| Crystal | Symmetry | Case | Theory | Remark | Result | observed |
|---|---|---|---|---|---|---|
| Ge2SbBiS5 | No. 156 | freestanding sheet, 2 layers | rev-vdW-DF2 | - | mean distance to the nearest neighbour 2.710 Å; height between the outermost atoms 28.38 Å; mean spacing of the layers 15.53 Å | - |
| Na4GeO3 | No. 9 | - | SevenNet-0 (machine-learned potential) | - | elastic Debye temperature 339.2 K | - |
| (110) NiCu surface | No. 221 | 8.0 Å film | MEAM (force field) | - | surface energy 1.0 J/m2 | - |
| Hf3WO8 | No. 65 | - | DFT (PBE) | - | formation energy -2.9 eV/atom | - |
| (100) AgP2 surface | No. 14 | 11.3 Å film | DFT (PBEsol) | - | mean distance to the nearest neighbour 2.272 Å; distance between the film's outermost nuclei 9.075 Å; shortest distance between two atoms 2.191 Å | - |
| InTe | No. 160 | freestanding sheet, 1 layer | DFT-LDA | - | cleavage energy 0.2 J/m2 | - |
| TaNi3 | Pmmn | - | EAM (force field) | - | volume 12 Å³/atom | volume 12.22 Å³/atom (diffraction) |
| HfSSe | Cm | - | r2SCAN+D3(BJ) | - | computed widest gap near the Fermi level 1.048 eV; computed gap between filled and empty levels 1.048 eV | - |
| Ga3AlPAs3 | No. 160 | - | DFT-LDA | - | computed band gap 0.8 eV | - |
| HfZrTi2O8 | No. 25 | phosphorus substitutional on oxygen (site 4 of 8), 1 in 16 | DFT (PBE) | - | lattice constant a 3.932 Å; lattice constant b 3.799 Å; lattice constant c 12.11 Å; mean distance from the doped site to its 3 nearest neighbours 2.704 Å; change in volume per atom 15.42 % | - |
| (010) ZrTi2N3 surface | No. 71 | 8.8 Å film | DFT (PBEsol) | doubtful: it includes the strain energy of another functional's geometry | surface energy 1.7 J/m2 | - |
| (110) MgPb surface | No. 123 | 15.7 Å film | DFT (PBE) | - | surface energy 0.4 J/m2 | - |
| D022 TaAl3 | I4/mmm | (100) surface, 11.5 Å film | DFT-LDA | doubtful: it includes the strain energy of another functional's geometry | surface energy 2.2 J/m2 | - |
| InAlSb2 | P-4m2 | - | DFT (PBEsol) | - | volume 32 Å³/atom | - |
| MoSiC2 | No. 156 | neutral molybdenum vacancy (site 1 of 2), 32-atom cell, from the pure elements | r2SCAN meta-GGA | - | formation energy 3.3 eV | - |
| B1 BaTe | - | - | PBE+rVV10L | - | computed smallest direct gap 1.838 eV | - |
| Pb2TeS | No. 123 | - | PET-OMAD-S (machine-learned potential) | - | volume 30 Å³/atom | - |
| PbBr2 | R-3m | sheet, 2 layers | rVV10 | - | mean distance to the nearest neighbour 3.082 Å; height between the outermost atoms 9.722 Å; mean spacing of the layers 6.288 Å | - |
| (100) HfZrO4 surface | No. 59 | 7.1 Å film | WC | - | ionization energy 5.7 eV | - |
| YIn3N4 | No. 221 | silicon substitutional on nitrogen (next to 4 In and 2 Y), 1 in 16 | DFT-LDA | - | lattice constant a 4.746 Å; mean distance from the doped site to its 6 nearest neighbours 2.549 Å; change in volume per atom 4.804 % | - |
| kesterite Cu2ZnSnSe4 | - | lead substitutional on copper (site 1 of 2), 1 in 8 | DFT (PBE) | - | computed widest gap near the Fermi level 0.413 eV; computed gap between filled and empty levels 0.000 eV | undoped Cu2ZnSnSe4 (kesterite, I-4): band gap 1.0 eV (approximate value) |
| (11-20) MgZnO2 surface | No. 156 | 4.9 Å film | DFT (PBE) | - | computed smallest direct gap 2.264 eV | MgZnO2 (alloy, P63mc): band gap 4.5 eV (film) |
| FeCoB | No. 46 | carbon substitutional on boron, 25% C | DFT (PBEsol) | - | lattice constant a 4.222 Å; lattice constant b 4.917 Å; lattice constant c 4.899 Å; mean distance from the doped site to its 10 nearest neighbours 2.094 Å; change in volume per atom -0.843 % | - |
| Zn4Te2SeS | No. 111 | - | MACE-MPA-0 (machine-learned potential) | - | bulk modulus 51 GPa | - |